- monoclinic Sc₄As₂SbSe in P2/m, biaxially strained by +3.6% in the (001) plane: DFT-PBEsol volume 22 Å³/atom
- SbAlF6 in R-3: DFT-r2SCAN volume 13 Å³/atom
- cubic AgSr₂Sb in Fm3̄m: PET-OMat-S (machine-learned potential) longitudinal speed of sound in a polycrystal 3.356 km/s, transverse speed of sound in a polycrystal 1.962 km/s, elastic Debye temperature 204.4 K
- orthorhombic SnHgAg₂S₂Se₂ in Amm2: DFT-HSE06 (remark: doubtful) median energy of the optical transitions 4.611 eV
- monoclinic lutetium orthoarsenate (LuAsO₄) in P2₁/c: DFT-r2SCAN energy of formation -2.4 eV/atom
- orthorhombic FeUS₃ in Cmcm, under uniaxial strain of +2.4% in the [001] direction: DFT-r2SCAN (remark: doubtful: it relaxed to a cell whose proportions differ from the given one's by over 8%) net moment 1.2 μB/atom
- triclinic C₉H₆FNO₃S in P1̄: r²SCAN+D3(BJ) volume 10 Å³/atom; vs measured: volume = 11.53 Å³/atom (298 K, diffraction)
- ilmenite-type zinc tin trioxide, under uniaxial strain of -1% in the [0001] direction: DFT-r2SCAN volume 11 Å³/atom
- tetragonal In₄Nb₂Ca in I4/mmm: DFT-PBEsol calculated band gap 0.0 eV
- C8O4Se2 in Pca21, on the lattice of C8O4S2: DFT (LDA) calculated band gap 1.2 eV
- orthorhombic NiTi₃Ge₂Si₂ in Pmm2: DFT-r2SCAN volume 15 Å³/atom
- rhombohedral BiHfMg₂O₆ in R3, biaxially strained by -1.2% in the (0001) plane: DFT-PBEsol volume 12 Å³/atom
- tetragonal MoZr₃C₄ in I4/mmm: r²SCAN+SOC volume 12 Å³/atom
- hexagonal ordered Hf₀.₅Zr₀.₅Sb₀.₅P₀.₅ in P6̄m2: DFT-PBEsol (remark: without LO-TO splitting) top optical phonon 385 cm-1
- tetragonal GaPt₂Fe in I4/mmm: PET-OMat-S (machine-learned potential) (remark: without LO-TO splitting) top optical phonon 202 cm-1
- orthorhombic ordered Ba₀.₅Sr₀.₅ZrO₃ in Imm2, under uniaxial strain of +1% in the [100] direction: DFT-r2SCAN mean electron mass 0.68 m_e
- X2-yttrium oxyorthosilicate: DFT-r2SCAN volume 13 Å³/atom; vs measured: volume = 13.32 Å³/atom (diffraction)
- Ir3Si2 in P-3m1: vdW-DF3-opt1 energy of formation -0.6 eV/atom
- Lu5Se4P in I4/mmm: DFT-PBEsol (remark: without LO-TO splitting) top optical phonon 359 cm-1
- triclinic Si₆CSn₄Ge in P1, biaxially strained by -1% in the (010) plane: DFT-r2SCAN volume 22 Å³/atom
- tetragonal Ir₃Ca₂As₄ in P4mm, under uniaxial strain of +0.75% in the [001] direction: DFT (LDA) (remark: doubtful) density of states within about 0.2 eV of the Fermi level 0.404 states/eV per atom
- monoclinic NiPtCoFe in P2/m, biaxially strained by +2% in the (100) plane: vdW-DF-C09 density of states within about 0.2 eV of the Fermi level 0.871 states/eV per atom, mean Fermi velocity 3.261 10⁵ m/s, spin polarisation near the Fermi level -55.61 %, largest spin moment on one atom 2.852 μB
- rhombohedral Cu₄AgPt₂Ru in R3̄m, biaxially strained by +1.5% in the (112̄0) plane, cell otherwise fixed: DFT-PBEsol (remark: doubtful) energy relative to the unstrained cell 7.313 meV/atom
- Cs2RuI6 in Fm-3m: DFT-r2SCAN density of states within about 0.2 eV of the Fermi level 0.711 states/eV per atom, spin polarisation near the Fermi level -99.64 %, largest spin moment on one atom 1.470 μB